Calculated properties

PBEsol gives ordered SnSb$_{0.5}$As$_{0.5}$ (space group R-3m, rhombohedral) a mean atomic volume of 25.7 Å³ per atom. r2SCAN gives Fe$_{2}$Co (space group P4/mmm, tetragonal) a mean atomic volume of 11.4 Å³ per atom. r2SCAN predicts that NaCaAg$_{4}$ (space group F-43m, cubic) has a mean atomic volume of 21.2 Å³ per atom. r2SCAN predicts that Hf$_{6}$CN$_{3}$ (space group Pm, monoclinic) has a mean atomic volume of 14.1 Å³ per atom. r2SCAN predicts that Li$_{2}$ZrN$_{2}$ (space group P-3m1, trigonal) has a mean atomic volume of 10.1 Å³ per atom. r2SCAN+U predicts that PdCrF$_{6}$ (space group P-1, triclinic) has a mean atomic volume of 12.0 Å³ per atom. HSE06 gives KNa$_{8}$V$_{3}$O$_{3}$S$_{9}$ (space group P2$_{1}$, monoclinic) a mean atomic volume of 22.1 Å³ per atom. r2SCAN gives Na$_{2}$W$_{2}$O$_{7}$ (space group Cmc2$_{1}$, orthorhombic) a mean atomic volume of 12.6 Å³ per atom. In the lab, Na2W2O7 (Cmce) shows a volume of 14.36 Å³/atom (diffraction). r2SCAN gives Cs$_{2}$KGaOS$_{2}$ (space group P2$_{1}$/c, monoclinic) a mean atomic volume of 28.9 Å³ per atom. r2SCAN+U gives TiSnO4 (space group Pmma) a mean atomic volume of 12.6 Å³ per atom. r2SCAN gives ordered Mg$_{0.5}$Zn$_{0.5}$Hf$_{0.5}$Ti$_{0.5}$Al$_{2}$ (space group Pmm2, orthorhombic) a mean atomic volume of 16.5 Å³ per atom. r2SCAN predicts that AlGe$_{2}$Si$_{2}$As (space group P3m1, trigonal) has a mean atomic volume of 21.9 Å³ per atom. r2SCAN+rVV10 predicts that AgTe$_{3}$ (space group R-3m, rhombohedral) has a mean atomic volume of 27.7 Å³ per atom. In the lab, AgTe3 (R3m) shows a volume of 28.44 Å³/atom (diffraction). r2SCAN gives Ba$_{2}$La$_{2}$MgTi$_{3}$O$_{12}$ (space group R-3m, rhombohedral) a mean atomic volume of 12.4 Å³ per atom. r2SCAN gives PtSi2 (space group Pnnm) a mean atomic volume of 16.0 Å³ per atom. r2SCAN+D4 predicts that GeSe (space group Pca2$_{1}$, orthorhombic) has a mean atomic volume of 23.8 Å³ per atom. When GeSe (Pnma) is measured, the volume is 22.91 Å³/atom (diffraction). r2SCAN predicts that TaW2 (space group P-3c1) has a mean atomic volume of 16.8 Å³ per atom. r2SCAN+U gives KAlV$_{3}$O$_{8}$ (space group Cm, monoclinic) a mean atomic volume of 10.8 Å³ per atom. r2SCAN predicts that Sc$_{2}$AlSi$_{2}$ (space group P4/mbm, tetragonal) has a mean atomic volume of 17.3 Å³ per atom. PBEsol gives KZnGa$_{3}$P$_{4}$ (space group R3m, rhombohedral) a mean atomic volume of 21.1 Å³ per atom. r2SCAN predicts that TbVO$_{4}$ (space group I4$_{1}$/amd, tetragonal) has a mean atomic volume of 13.4 Å³ per atom. When TbVO4 (I41/amd) is measured, the volume is 13.44 Å³/atom (diffraction). r2SCAN gives NbOF$_{3}$ (space group Cc, monoclinic) a mean atomic volume of 13.7 Å³ per atom. r2SCAN+rVV10 predicts that CaGa$_{2}$Si$_{2}$As$_{2}$ (space group R-3m, rhombohedral) has a mean atomic volume of 21.8 Å³ per atom. r2SCAN+rVV10 gives SiPF$_{7}$ (space group P1, triclinic) a mean atomic volume of 15.2 Å³ per atom.